First-principles data

According to HSE, SrZn(CO3)2 in I-42d has a computed band gap E_g of 6.2 eV.

As measured, SrHfO3 (Pnma) has a band gap of 6.1 eV (film, spectroscopic ellipsometry). According to r²SCAN, orthorhombic perovskite strontium hafnate in Pnma has a computed band gap E_g of 4.8 eV.

At the r²SCAN level, FeNiN in P4/mmm shows a computed band gap E_g of 0.0 eV.

According to HSE, K6CrMoO7F4 in P3m1 has a computed band gap E_g of 4.7 eV.

According to r²SCAN, Co2CsS2 in I4/mmm has a computed band gap E_g of 0.0 eV.

Measurements on NdCrO3 (Pnma) find an optical gap of 3.1 eV (at room temperature, from a Tauc plot of absorption, on a polycrystal). According to r²SCAN, orthorhombic neodymium chromite (remark: 4f levels left out) has a computed band gap E_g of 2.5 eV.